arsenopyrite-type AsFeTe / HSE06 (remark: without LO-TO splitting) / highest zone-center phonon: 348 cm-1
B3N2P in Imm2, -0.5% biaxial strain in the (100) plane / r²SCAN (remark: without LO-TO splitting) / highest zone-center phonon: 1026 cm-1
B<sub>2</sub>CaHfO<sub>6</sub> in R-3c, biaxially strained by -2.4% in the (0001) plane / PBEsol (remark: without LO-TO splitting) / highest zone-center phonon: 1264 cm-1
Ag<sub>2</sub>InLaO<sub>4</sub> in P-3m1 / PBEsol (remark: without LO-TO splitting) / highest zone-center phonon: 628 cm-1
MoPdZn<sub>2</sub> in P4/mmm / PET-OMat-S (machine-learned potential) (remark: without LO-TO splitting) / highest zone-center phonon: 223 cm-1
argutite (GeO<sub>2</sub>), +2% strain along [110], no Poisson relaxation / LDA (remark: without LO-TO splitting) / highest zone-center phonon: 821 cm-1 [experiment: unstrained GeO2 (rutile-type, P42/mnm): highest zone-centre phonon 873 cm⁻¹ (300 K, micro-Raman spectroscopy)]
BaBr<sub>6</sub>CsSb in P312 / LDA (remark: doubtful: it relaxed to a cell whose proportions differ from the given one's by over 8%; without LO-TO splitting) / highest zone-center phonon: 161 cm-1
AgCl<sub>4</sub>Ga in I-4 / PBEsol (remark: without LO-TO splitting) / highest zone-center phonon: 355 cm-1
Al<sub>2</sub>CuPdTa<sub>2</sub> in C2/m / EAM (force field) (remark: doubtful: it relaxed to a cell whose proportions differ from the given one's by over 8%; without LO-TO splitting) / highest zone-center phonon: 434 cm-1
Mg4LaGa3 in P4/mmm / PBEsol (remark: without LO-TO splitting) / highest zone-center phonon: 276 cm-1
orthorhombic ZnSiN2 in Pna21 / r²SCAN (remark: without LO-TO splitting) / highest zone-center phonon: 946 cm-1
L11 PtCu in R-3m, at 3 GPa / HSE06 (remark: without LO-TO splitting) / highest zone-center phonon: 235 cm-1
Cu<sub>2</sub>HgPbS<sub>4</sub> in I-42m, biaxially strained by -1% in the (001) plane / r²SCAN (remark: without LO-TO splitting) / highest zone-center phonon: 297 cm-1
BaCa3S4 in Cmmm, +3% shear strain between [001] and [100] / r²SCAN (remark: without LO-TO splitting) / highest zone-center phonon: 282 cm-1
BaCu<sub>2</sub>NSi<sub>2</sub> in I4/mmm / vdW-DF3-opt2 (remark: without LO-TO splitting) / highest zone-center phonon: 924 cm-1
Br<sub>6</sub>CdSi in R-3 / r2SCAN+D3(BJ)-ATM (remark: without LO-TO splitting) / highest zone-center phonon: 302 cm-1